Computed values

1. Y4Te3Se4 [C2/m, #12]: r2SCAN+rVV10 formation energy from the elements -1.8 eV/atom
2. Sc2Sr2O5 [C2/m, #12]: r2SCAN ion-clamped dielectric constant (r²SCAN) 3.73
3. GaMg2SbN4 [Pc, #7]: G₀W₀@r2SCAN (with r2SCAN's spin-orbit coupling added) minimum vertical band gap from one-shot GW with spin-orbit coupling 3.26 eV, computed G₀W₀+SOC gap difference Eg(direct) − Eg(fundamental) 0.00 eV
4. Ga3BN20O56 [I-4, #82], (100) surface plane: r2SCAN+rVV10 surface energy σ 0.2 J m⁻²
5. CuCdSb [F-43m], (210) surface: RPBE Ead of H using RPBE 0.24 eV, OOH adsorption energy (RPBE) 3.631 eV, RPBE ΔΔE_ads (H − OOH) -3.39 eV
6. WCd3Hg8Te8S4 [Cm, #8]: r2SCAN+rVV10 ρ_calc 7.27 g cm⁻³, formation energy with respect to competing phases 222 meV atom⁻¹, cohesive energy per atom 2.27 eV/atom, D(EF) 0.14 per eV per atom
7. Ni2CuIn [I4/mmm]: r2SCAN computed E_gap 0.0 eV
8. ordered Hg0.25Cd0.75Te [P-43m, #215]: a search for surface states (r2SCAN+rVV10) (remark: may differ on a face or cut of like energy) computed in-gap extent of unoccupied surface states below the bulk CBM 0.00 eV, computed energy by which filled surface states extend into the bandgap 0.00 eV, computed portion of the bandgap spanned by surface states 0.00 eV
9. NiHo2Si3 [Fmmm, #69], (111) surface plane, spin polarization neglected: r2SCAN surface energy σ 1.3 J m⁻²
10. Pd5TlSb3 [Cmcm], (001) surface: r2SCAN (remark: perhaps lowered by a distortion) surface energy σ 0.7 J m⁻²
11. Y2GeO5 [C2/c, #15]: HSE06, of the electrons alone, at long wavelengths optical birefringence 0.020, index of refraction 1.773 [lab value: Y2GeO5 (phase not stated): refractive index = 1.848]
12. HfZr2N [Cmc21], (010) surface: r2SCAN work function φ 3.4 eV
13. AlCu2BSe4 [I-4, #82]: derived from HSE06, and from the study of doping limits (r2SCAN, against HSE06's band edges) doping-limit window width 1.27 eV
14. RhAs2 [P21/c, #14]: r2SCANh computed E_gap 0.8 eV [lab value: optical gap = 1.15 eV (300 K, direct)]
15. WBa3N4 [Pbca, #61]: r2SCAN+rVV10 mean atomic volume 21 Å³ per atom
16. stannite CuZn2InS4 [I-42m]: r2SCAN shear modulus 31 GPa, Young's modulus E 83 GPa
17. RuTi15Pb16O48 [I4/mmm, #139]: r2SCANh mean atomic volume 12 Å³ per atom
18. WO3 [P21/c], interstitial F: the study of a defect in HSE06 (with r2SCAN's lattice and size correction) donor level below the CBM (HSE06) 1.23 eV, acceptor transition level of the defect above the valence band maximum (HSE06) 1.85 eV, deepest defect level from the nearest band edge (HSE06) 1.53 eV
19. Cr12PbBa17S36 [C2, #5], (010) surface plane: r2SCAN surface energy σ 0.6 J m⁻²
20. ZrCu2Te3 [C2/m, #12]: r2SCAN+rVV10 mean atomic volume 25 Å³ per atom
21. ordered In0.5Al0.5Sb [P-4m2, #115]: r2SCAN+rVV10 formation energy from the elements -0.2 eV/atom
22. Bi2SeS2 [R-3m], (0001) surface: r2SCAN+D4 ionization potential (IP) 6.4 eV
23. GdFeO3-type TiYO3: r2SCAN+U maximum atomic magnetic moment μ_max 0.68 Bohr magnetons, saturation magnetic polarisation Js 0.20 T, FM stabilisation energy against the most favourable competing order 5 meV per magnetic atom [lab value: ordered moment = 0.77 μB (powder, for Ti, low temperature, neutron diffraction), saturation moment per atom = 0.166 μB (single crystal)]
24. CaLaCoNbO6 [Pc]: r2SCAN+U maximum atomic magnetic moment μ_max 2.62 Bohr magnetons, saturation magnetic polarisation Js 0.00 T, FM stabilisation energy against the most favourable competing order -6 meV per magnetic atom
25. Mg2Si2Sb3P [C2, #5]: HSE06 computed E_gap 1.4 eV
26. MgTe [F-43m]: a search for surface states (r2SCAN) computed in-gap extent of unoccupied surface states below the bulk CBM 0.01 eV, computed energy by which filled surface states extend into the bandgap 0.00 eV, computed portion of the bandgap spanned by surface states 0.01 eV
27. AsO2 [Pnma, #62]: r2SCAN+D4 exfoliation energy (E_exf) 55.9 meV/Å^2
28. Ni2Na3SbO6 [C2/m, #12]: r2SCAN shear modulus 75 GPa, Young's modulus E 186 GPa
29. PdGeS3 [C2/m, #12], germanium-site bismuth (Bi_Ge): r2SCAN+rVV10, against HSE06's band edges acceptor CTL w.r.t. VBM 1.49 eV, depth of the defect's deepest level from the nearer band edge 0.74 eV
30. CaZrPt2As2 [P63/mmc]: r2SCAN shear modulus 35 GPa, Young's modulus E 95 GPa
31. AlCoSc [Cmcm, #63]: r2SCAN Wulff-averaged surface energy 1.734 J m⁻², Wulff area fraction of the main facet family 25 %, ECS flatness 1.03, elongation of the equilibrium crystal habit 1.09, sphericity of the Wulff shape 0.96, E_f of a 5 nm nanoparticle -0.245 eV/atom
32. SnAlZr4C2 [P-6m2, #187], (10-11) surface plane: r2SCAN surface energy σ 1.8 J m⁻²